Computed values

Task: estimate the PBEsol result for antifluorite dimagnesium plumbide (biaxially strained by +1.5% in the (001) plane).
Answer: lowest Γ-point phonon frequency excluding acoustic modes (imaginary reported as negative) 168.9 cm^-1

Task: estimate the MACE-MPA-0 (machine-learned potential) result for Mn2ZrPbO6 (#146).
Answer: K_0 118 GPa

Task: estimate the GW (G0W0@PBEsol) result for ordered Zr0.5Ti0.5O2 (#119) (ε_[001] = +3%, uniaxial).
Answer: theoretical lowest direct bandgap 4.217 eV
In experiments on unstrained Zr0.5Ti0.5O2 (alloy, Pbcn), the band gap is 3.65 eV (diffuse reflectance at room temperature).

Q: What does PBE give for CoGeSb (#61)?
A: The unit-cell edge length a is 6.076 Å, the lattice constant b is 6.290 Å and the unit-cell parameter c is 11.25 Å.

Q: What does PBE+D3(BJ) give for diindium monoxide (#224)?
A: The near-Fermi-level density of states (DOS, window half-width ≈ 0.2 eV) is 0.514 states/eV per atom.

Q: What does PBE give for ordered In0.5Ga0.5N (#160) (uniaxial strain ∥ [0001]: +1%, transverse dimensions constant)?
A: The theoretical lowest direct bandgap is 0.186 eV.
In experiments on In0.5Ga0.5N (alloy, wurtzite, P63mc), the band gap is 1.75 eV (film, 295 K, optical absorption).

Q: What does PET-OMat-S (machine-learned potential) give for ordered Sb1.5P2.5Ga (#160) (remark: doubtful: it relaxed to a cell whose proportions differ from the given one's by over 8%)?
A: The volume is 28.1 Å^3/atom.

Task: estimate the PBE+U result for Ba2MnZn2F10 (#12).
Answer: enthalpy of formation -3.32 eV per atom

Task: estimate the SevenNet-l3i5 (machine-learned potential) result for Cd3HgS3Se (#6).
Answer: enthalpy of formation -0.52 eV per atom

Q: What does PBEsol give for PbZn5S6 (#156) (in the HgZn5S6 lattice)?
A: The theoretical lowest direct bandgap is 1.282 eV.

Q: What does PBEsol give for yttrium orthoscandate (#167)?
A: The enthalpy of formation is -3.57 eV per atom.

Task: estimate the PET-OMAD-S (machine-learned potential) result for an atomically thin sheet of WAsBr (isotropic in-plane strain of +0.5%).
Answer: elastic strain energy 0.497 meV atom⁻¹ and average in-plane stress (tensile positive) 0.517 N/m

Q: What does GFN1-xTB (tight binding) give for SnGe4 (R3m)?
A: The Debye temperature Θ_D from the average sound velocity is 255.2 K.

Task: estimate the LDA result for BSi2N (Pmm2).
Answer: volume 10.6 Å^3/atom

Q: What does PBEsol give for PbZn5SeTe5 (#156) (in the CdZn5SeTe5 lattice)?
A: The average nearest-neighbor distance is 2.586 Å and the ⟨d_NN⟩ (Pb site, 4-fold coordination) is 3.022 Å.

Q: What does PBEsol give for Li3Cl2F (#139)?
A: The volume is 14.2 Å^3/atom.